Calculated properties

- ordered Sn0.75Si0.25S2 (space group C2, No. 5): DFT (PBEsol) (remark: doubtful) directionally averaged hole effective mass (harmonic mean) 0.915 m₀
- BaMgC2O6(11-20) (space group R-3m, No. 166), 5.1 Å thick: DFT (PBE) surface energy σ 0.69 J m⁻²
- TiW2(010) (space group Cmmm, No. 65), 20.2 Å thick: rev-vdW-DF2 average DOS within approximately ±0.2 eV of the Fermi level 1.016 states/eV per atom
- cubic germanium telluride (space group Fm-3m, No. 225): DFT (PBEsol) mean atomic volume 25.6 Å3/atom; vs measured: volume = 26.81 Å³/atom (diffraction)
- SnSi2CGe2 (space group Imm2): DFT-LDA mean atomic volume 18.6 Å3/atom
- Ag2Tl2AsCl (space group Pmn21, No. 31): DFT (PBEsol) average DOS within approximately ±0.4 eV of the Fermi level 0.134 states/eV per atom
- tetragonal barium tetrafluorostannate, In(Sn), substitution level 1/4: HSE06@PBE calculated largest E_g near the Fermi energy 1.577 eV, calculated energy of the lowest unoccupied state relative to the highest occupied state 1.396 eV, total spin moment m_s of the cell 1 Bohr magnetons, largest atomic spin magnetic moment 0.254 Bohr magnetons
- LaIn3 (space group Pm-3m, No. 221): SevenNet-l3i5 (machine-learned potential) formation energy -0.51 eV/atom; vs measured: formation enthalpy = -209 kJ/mol (AuCu3 type, 298 K, calorimetry)
- ZrPtSi (space group Pnma, No. 62), Cu(Pt), substitution level 1/8: DFT (PBE) cell length a 6.631 Å, b 3.925 Å, lattice constant c 7.589 Å, average distance from the dopant site to its 4 nearest neighbors 2.491 Å, relative change in mean atomic volume -0.533 %
- rutile tin dioxide(100), 4.8 Å thick: revPBE E_vac − E_CBM 5.98 eV; vs measured: SnO2 (P42/mnm): electron affinity = 4.8 eV
- barium monoferrite (BaFe2S4) (space group I4/m), neutral Fe vacancy, 28-atom cell, from the pure elements: SevenNet-0 (machine-learned potential) ΔE_f 2.25 eV
- BaMnO3 (space group Pm-3m), neutral O interstitial, 40-atom cell: r2SCAN meta-GGA total spin moment m_s of the cell 0.000 Bohr magnetons, largest atomic spin magnetic moment 2.366 Bohr magnetons
- ordered Ta0.5Nb0.5N (space group P-6, No. 174): DFT (PBE) average DOS within approximately ±0.4 eV of the Fermi level 0.136 states/eV per atom
- ordered In0.2Al0.8N (space group R-3m, No. 166), neutral N(i), supercell of 40 atoms: DFT (PBEsol) calculated largest E_g near the Fermi energy 2.089 eV, calculated energy of the lowest unoccupied state relative to the highest occupied state 0.000 eV; vs measured: In0.2Al0.8N (alloy, P63mc): band gap = 4.24 eV (film, along c, 300 K, spectroscopic ellipsometry)
- CsCl-type AgZn: DFT (PBE) (remark: doubtful) average DOS within approximately ±0.4 eV of the Fermi level 0.230 states/eV per atom
- Sb2Te3 (space group Immm), (100) surface, 8.6 Å film: DFT (PBEsol) average DOS within approximately ±0.2 eV of the Fermi level 0.491 states/eV per atom